* CuPY, (112̄0)-cut slab, slab thickness of about 8 Å, indexed in the ordered cell, Cu atoms nearest the surface replaced with Co: DFT-PBEsol density of states within about 0.2 eV of the Fermi level 0.569 states/eV per atom, spin polarisation near the Fermi level -18.07 %, largest spin moment on one atom 0.198 μB
* Ca2Co2BC (Imma): DFT-PBEsol theoretical band gap 0.0 eV
* Al₃PtTi₂ (P6₃/mmc, No. 194), neutral antisite aluminum on the platinum sublattice (AlPt), 36-atom cell, μ_i = μ_i(pure element): SevenNet-l3i5 (machine-learned potential) defect formation energy 2.4 eV
* BrSbSr₂(101) slab (I4₁/amd, No. 141), 11.6 Å slab: DFT-r2SCAN theoretical band gap 1.6 eV
* CCr₂N₃Ti₂ (R3̄m, No. 166), neutral antisite chromium on the titanium sublattice (CrTi), 32-atom cell, μ_i = μ_i(pure element): DFT-PBEsol defect formation energy 2.6 eV
* W2V2S5Se3 (P3m1), neutral V vacancy (next to 6 S), 36-atom cell: optB88-vdW density of states within about 0.4 eV of the Fermi level 0.240 states/eV per atom, largest spin moment on one atom 0.904 μB
* Ge₂NiY(001) slab (Cmcm, No. 63), 8.3 Å slab: DFT-HSE06 density of states within about 0.2 eV of the Fermi level 0.306 states/eV per atom
* Cd₂SSe₃Sn (Cm, No. 8): PET-MAD-S 1.6 (machine-learned potential) energy of mixing from Cd2SnSe4 and Cd2SnS4 in the I-42m structure 1.128 meV/atom
* ordered ZnS₀.₄Se₀.₆ (Cm, No. 8), gallium replacing zinc (GaZn) (site 3 of 3), substitution level 1/15: r2SCAN+rVV10 (remark: doubtful: the moment doesn't fit the electron count, so bands are partly filled on this k-mesh) net spin moment of the cell 0.889 μB, largest spin moment on one atom 0.225 μB
* Ca5Mg4Y (P4/mmm), neutral Ca-on-Mg antisite (site 1 of 2), 40-atom cell, from the pure elements: SevenNet-l3i5 (machine-learned potential) defect formation energy 0.4 eV
* Al₂Ti₃W (P4/mmm, No. 123): DFT-r2SCAN density of states within about 0.4 eV of the Fermi level 0.645 states/eV per atom
* AuPd₉Ta₂ (P4/mmm, No. 123), neutral missing palladium atom (VPd) (site 4 of 4), 24-atom cell, μ_i = μ_i(pure element): PET-MAD-S 1.6 (machine-learned potential) defect formation energy 2.1 eV
* BiPd₆Zn (P4/mmm, No. 123): DFT-r2SCAN density of states within about 0.4 eV of the Fermi level 0.647 states/eV per atom
* GeTi₂ (I4/mcm, No. 140): rMS-RPBEl (remark: doubtful: it includes the strain energy of another functional's geometry) energy of formation -0.6 eV per atom
* CaPt₂Y (P4/mmm, No. 123), neutral missing platinum atom (VPt), supercell size: 32 atoms: DFT-r2SCAN density of states within about 0.4 eV of the Fermi level 0.426 states/eV per atom
* PrMnGe (P4/nmm), (100) surface, 4.0 Å film: N12 density of states within about 0.2 eV of the Fermi level 3.003 states/eV per atom, spin polarisation near the Fermi level 53.77 %, largest spin moment on one atom 2.523 μB
* PtPdAgAl (P4mm), Ge substituting for Al, 1 in 8: DFT-PBEsol density of states within about 0.4 eV of the Fermi level 0.272 states/eV per atom
* I₄MoOTl (C2, No. 5), 2D form, 3 monolayers: DFT-r2SCAN (remark: not the ground state) net moment 0.1 μB per atom
* KIrS2 (P-3m1), (11-20) surface, 11.0 Å film: DFT-PBEsol electron affinity 3.0 eV
* L21 HfPd₂Sn(110) slab, 11.5 Å slab: optB88-vdW (remark: doubtful: it includes the strain energy of another functional's geometry) surface energy 1.3 J/m²
* Ag₂SnTe₄Zn (I4̄2m, No. 121): LAK theoretical gap between filled and empty levels 0.135 eV
* ordered Hg₀.₂Zn₀.₈S₀.₄Te₀.₆ (Cm, No. 8), neutral antisite sulfur on the tellurium sublattice (STe) (next to 1 Hg and 3 Zn), supercell size: 30 atoms: DFT-HSE06 mean outward shift of the defect site's first shell of neighbours -0.218 Å, largest shift of a host atom 0.234 Å
* Ir₈Nb(110) slab (I4/mmm, No. 139), 5.8 Å slab: TASK density of states within about 0.2 eV of the Fermi level 1.073 states/eV per atom
* As₁₀BaGe₇P₂ (P1̄, No. 2): DFT-r2SCAN volume 24 Å³ per atom
* NbNiCuAl (F-43m), (110) surface, 10.6 Å film: r2SCAN+rVV10 surface energy 2.2 J/m²
* Sb₂Se₃ (C2/m, No. 12): PET-OMat-S+D3(BJ) (machine-learned potential) volume 26 Å³ per atom [measured: Sb2Se3 (Pnma): volume 26.92 Å³/atom (diffraction)]
* Cu (Fm3̄m, No. 225), substitutional germanium (GeCu), substitution level 1/27: OFR2 density of states within about 0.4 eV of the Fermi level 0.316 states/eV per atom
* O₄SbV (Cmc2₁, No. 36): HSEsol theoretical band gap 2.6 eV
* CuPt₄ (I4/m, No. 87): optB86b-vdW theoretical band gap 0.0 eV
* C₆Hf₂Nb₃Ti(110) slab (C2/m, No. 12), 9.0 Å slab: DFT-HSE06 theoretical band gap 0.0 eV
* CoIn2 (I4/mcm): DFT-HSE06 density of states within about 0.2 eV of the Fermi level 0.478 states/eV per atom
* AlGa₂Li₃O₆ (C2/m, No. 12), neutral antisite gallium on the lithium sublattice (GaLi) (site 2 of 2), 36-atom cell, μ_i = μ_i(pure element): PBEsol+D3 (remark: doubtful: it includes the strain energy of another functional's geometry) defect formation energy 5.5 eV